## TlInBi<sub>2</sub>F<sub>8</sub> in Cm
DFT (PBE) results
heat of formation: -2.19 eV atom⁻¹

## WReSe<sub>4</sub> in Cm, 2D sheet, 2-layer
optB88-vdW results
workfunction: 4.30 eV

## ordered Hg<sub>0.5</sub>Zn<sub>0.5</sub>Se<sub>0.5</sub>S<sub>0.5</sub> in R3m
DFT (PBE) results
lattice parameter a: 4.117 angstrom
c-axis lattice parameter: 20.57 angstrom
volumetric mass density: 6.221 g/cm3
nearest-neighbor distance averaged over all atoms: 2.487 angstrom
mean bond length at the S site for 4-fold coordination: 2.487 angstrom

## TaNO in C2/m, (001) surface, 19.2 Å film
PET-MAD-S 1.6+D3(BJ) (machine-learned potential) results
surface formation energy: 1.40 J/m^2

## SnGeSb<sub>2</sub>Te<sub>5</sub> (010) in Cm, d<sub>slab</sub> = 6.1 Å
DFT (PBE) results
remark: doubtful: it includes the strain energy of another functional's geometry
surface formation energy: 0.09 J/m^2

## rhombohedral Bi (0001) in R-3m, d<sub>slab</sub> = 3.8 Å
DFT (LDA) results
surface formation energy: 0.31 J/m^2
experiment: Bi (phase not stated): mean surface energy = 0.5 J/m² (513 K)

## Au2InGa2 in P63/mmc, (0001) surface, 6.4 Å film
DFT (PBEsol) results
remark: doubtful: the k-mesh, or the interpolation on it, may be too coarse
workfunction: 4.18 eV

## ordered Mg<sub>0.2</sub>Cd<sub>0.2</sub>Zn<sub>0.6</sub>Se in R3m
hybrid DFT (HSE06) results
calculated min. direct gap: 2.088 eV

## CoCu in P-6m2, (11-20) surface, 9.9 Å film
DFT (PBEsol) results
calculated band gap: 0.00 eV

## Ru<sub>5</sub>Rh in Pmm2
DFT (PBE) results
lattice parameter a: 2.722 angstrom
lattice parameter b: 12.89 angstrom
c-axis lattice parameter: 4.719 angstrom

## trigonal Se, point defect Li<sub>i</sub><sup>0</sup>, 27 atoms/cell
DFT (PBEsol) results
greatest distance moved by any host atom: 0.262 angstrom

## rock-salt NaF in Fm-3m
DFT (PBEsol) results
atomic volume: 12.5 A^3/atom
experiment: volume = 12.49 Å³/atom (341 K, diffraction)

## Th2S3-type Ti<sub>2</sub>O<sub>3</sub> (100), d<sub>slab</sub> = 15.8 Å
DFT (PBE) results
surface formation energy: 1.24 J/m^2

## Ga3AlP3As in R3m, neutral As vacancy, 32-atom cell
DFT (PBEsol) results
average outward movement of the atoms coordinating the defect site: -0.194 angstrom
greatest distance moved by any host atom: 0.206 angstrom

## ordered Na<sub>2</sub>Mo<sub>0.5</sub>W<sub>0.5</sub>O<sub>4</sub> in F-43m
LAK results
heat of formation: -2.41 eV atom⁻¹

## BN in P-6m2, 2D sheet, 4-layer
DFT (LDA) results
cleavage energy: 0.17 J/m^2

## Zn3CdSe4 in P-43m
DFT (PBE) results
volumetric mass density: 5.171 g/cm3
nearest-neighbor distance averaged over all atoms: 2.518 angstrom
lattice parameter a: 5.853 angstrom
mean bond length at the Cd site for 4-fold coordination: 2.649 angstrom
mean bond length at the Zn site for 4-fold coordination: 2.499 angstrom

## MnCoPdNi in Pmm2, (110) surface, 8.5 Å film
DFT (PBEsol) results
net magnetization: 1.61 μB per atom

## InGaSSe in R3m, sheet, 1 layer
rSCAN results
remark: doubtful
conduction band minimum below the vacuum level: 4.38 eV

## LiBaGaP<sub>2</sub> (100) in I-4m2, d<sub>slab</sub> = 4.0 Å
PBE+D3 results
conduction band minimum below the vacuum level: 2.64 eV

## ordered Sb<sub>2</sub>Se<sub>1.5</sub>Te<sub>1.5</sub> (010) in C2/m, d<sub>slab</sub> = 8.3 Å
HSEsol results
ionization potential (IP): 5.21 eV

## Sn<sub>2</sub>SiGe<sub>3</sub> (11-20) in P3m1, hydrogen-terminated film, 6.3 Å thick
DFT (r2SCAN) results
conduction band minimum below the vacuum level: 3.33 eV

## pyrite-type MgTe<sub>2</sub> (111) in Pa-3, d<sub>slab</sub> = 12.3 Å
hybrid DFT (HSE06) results
calculated min. direct gap: 1.391 eV

## AlB<sub>2</sub>P<sub>2</sub>As (010) in Imm2, d<sub>slab</sub> = 6.9 Å
DFT (PBE) results
workfunction: 4.72 eV

## ordered In<sub>0.25</sub>Ga<sub>0.75</sub>P (010) in Cm, d<sub>slab</sub> = 5.9 Å
MACE-MPA-0 (machine-learned potential) results
surface formation energy: 0.65 J/m^2

## rock-salt SnAs in Fm-3m
RPBE results
remark: doubtful
mean density of states in a window of roughly ±0.4 eV centred on E<sub>F</sub>: 0.365 states/eV per atom

## cesium hexachloroplatinate in No. 225
HSE06@PBE results
calculated largest gap near E<sub>F</sub>: 3.454 eV
calculated energy separation between the highest filled and lowest empty states: 3.454 eV
experiment: optical gap = 2.16 eV (powder)

## ordered Zr<sub>0.5</sub>Ti<sub>0.5</sub>O<sub>2</sub> (100) in C2/m, d<sub>slab</sub> = 10.3 Å
DFT (PBE) results
ionization potential (IP): 6.00 eV

## rock-salt TaC in Fm-3m, Mn substituting for Ta, 1 in 16
DFT (LDA) results
mean density of states in a window of roughly ±0.4 eV centred on E<sub>F</sub>: 0.376 states/eV per atom
spin polarisation near the Fermi level: 5.65 %
total spin moment m<sub>s</sub> of the cell: 1.69 Bohr magnetons
maximum atom-resolved spin moment: 2.015 Bohr magnetons

## Ge5Si7 in Cm
DFT (PBEsol) results
heat of formation: 0.02 eV atom⁻¹

## InGaSe<sub>3</sub> (11-20) in R3c, d<sub>slab</sub> = 10.2 Å
DFT (PBE) results
nearest-neighbor distance averaged over all atoms: 2.464 angstrom
slab thickness between the outermost nuclei: 10.02 angstrom
closest atom–atom distance: 2.367 angstrom

## RhPb<sub>2</sub> in I4/mcm
PET-OMAD-S (machine-learned potential) results
atomic volume: 21.6 A^3/atom
experiment: volume = 21.64 Å³/atom (diffraction)